Q: What does r2SCAN give for Na3Pd4H9 in R-3m?
A: The magnetic moment is 0.00 μB per atom.

Task: estimate the r2SCAN result for Mo3Pt2N in P4132.
Answer: average volume per atom 13.4 A^3/atom

Task: estimate the r2SCAN result for Cu₂GaBS₄ in I4̄.
Answer: density ρ 4.29 g cm⁻³, energy relative to competing phases 9 meV/atom and E_coh 4.13 eV/atom

Q: What does r2SCAN give for W₂GaC in P6₃/mmc?
A: The enthalpy of formation is 0.11 eV/atom.

Q: What does r2SCAN give for a neutral O vacancy in ordered Ge₀.₅Si₀.₅O₂ in I4̄?
A: The change in total cell magnetization due to one vacancy is 0.00 Bohr magnetons.

Q: What does BEEF-vdW, on RPBE's structures give for the (010) surface of Sr3Cu2Ge3 in Cmcm?
A: The H adsorption energy (BEEF-vdW) is -0.33 eV.

Q: What does r2SCAN give for Cu₆ZnAl₆ in Immm?
A: The rigidity modulus is 35 GPa and the Young's modulus E is 95 GPa.

Q: What does r2SCAN give for a Sc₃Sn(101̄0) slab in P6₃/mmc?
A: The surface formation energy is 1.17 J/m2.

Q: What does r2SCAN give for a Cu₂AgSn(101̄2) slab in P6₃/mmc?
A: The surface formation energy is 0.92 J/m2.

Q: What does BEEF-vdW, on RPBE's structures give for a Sc₂MnNi₃(101̄0) slab in P6₃/mmc?
A: The E_ads of OH (BEEF-vdW) is -2.22 eV, the Cl adsorption energy (BEEF-vdW) is -2.70 eV and the ΔΔE_ads(Cl − OH) from DFT with BEEF-vdW is -0.48 eV.

Task: estimate the HSE06 with spin-orbit coupling where it matters, at 300 K result for Ni₇SnGe₁₂O₃₂ in Cm (carriers: holes) (remark: without spin-orbit coupling).
Answer: hole density-of-states effective mass (HSE06) 3.21 m0

Q: What does r2SCAN give for Hf₂ZnB₂ in Cmmm?
A: The rigidity modulus is 137 GPa and the Young's modulus E is 325 GPa.

Q: What does an estimate of Ce³⁺'s light (r²SCAN+U ΔSCF and a learned potential's force constants, scaled to measurement) give for CaZn2(PO4)2 in P-1?
A: The est. Ce(III) 5d-to-4f transition energy in emission is 3.66 eV.

Task: estimate the r²SCAN+D4 result for HfBr in R-3m.
Answer: enthalpy of formation -1.11 eV/atom

Q: What does derived from a search for surface states (r²SCAN+rVV10) give for BeCdSi₂P₄ in I4̄ (remark: may differ on a face or cut of like energy)?
A: The surface-to-bulk band gap ratio (semilocal DFT) is 80 %.

Task: estimate the r2SCAN result for Cu₂InO₄ in I4₁/a.
Answer: calculated energy band gap 0.30 eV

Task: estimate the r2SCAN result for a neutral O vacancy in K₂HfO₃ in P6₃/mcm.
Answer: change in total cell magnetization due to one vacancy 0.00 Bohr magnetons

Task: estimate the band alignment in G0W0 (on r²SCAN's bands) result for a Sc₄C₃(100) slab in I4̄3d (atoms: as cut).
Answer: E_vac − E_VBM at the G0W0 level 4.19 eV and depth of the G0W0 quasiparticle conduction band edge below the vacuum level 3.19 eV

Q: What does r2SCAN give for interstitial Al in Zr3O in R-3c?
A: The Al binding energy (one added atom) is -2.82 eV, the insertion voltage for a single Al atom is -0.94 V, the effective volume of one added aluminum atom is 20.4 Å^3 and the difference in total cell magnetic moment (with minus without one interstitial Al atom) is 0.00 Bohr magnetons.

Task: estimate the r²SCAN+rVV10 result for Ba₂CuO₂Br in R3̄m.
Answer: hole polaron level depth (ε_pol − E_VBM) 1.03 eV and EST (hole) 0.45 eV

Task: estimate the r2SCAN result for Ba₈Zn₇Rh(CO₃)₈F₁₆ in Pm (remark: the magnetic order is undecided).
Answer: magnetic moment 0.02 μB per atom

Task: estimate the HSE06 result for Ag2ZnSiTe4 in I-4.
Answer: calculated smallest direct band-gap energy Eg,dir 1.56 eV

Task: estimate the HSE06 with spin-orbit coupling result for BiInTe in P3̄m1.
Answer: calculated energy band gap 0.00 eV

Q: What does HSE06, as a correction to r²SCAN+rVV10 give for a Sr₂NiH₅(100) slab in I4mm (remark: a learned potential puts a cut that couldn't be used 0.17 J/m² lower)?
A: The IP_HSE06 is 3.61 eV and the HSE06 electron affinity of the most stable surface is 2.67 eV.